Simulation summary

## tetragonal Sc2TiVSi2 [P-4m2]
GGA-PBE results
total magnetic moment per atom: 0.00 μB/atom

## orthorhombic potassium perchlorate (KClO4) [Cmcm]
r²SCAN results
volume per atom: 17.3 Å^3/atom
experimental value: KClO4 (Pnma): volume = 14.80 Å³/atom (120 K, diffraction)

## MgNiO2 [I41/amd]
r²SCAN+U results
largest site-resolved magnetic moment: 1.66 μ_B
spontaneous magnetization: 0.00 T
energetic preference for ferromagnetism over the lowest-lying alternative ordering: -86 meV per magnetic atom

## RbLiSi2 [Fd-3m]
HSE results
computed band-gap energy: 1.49 eV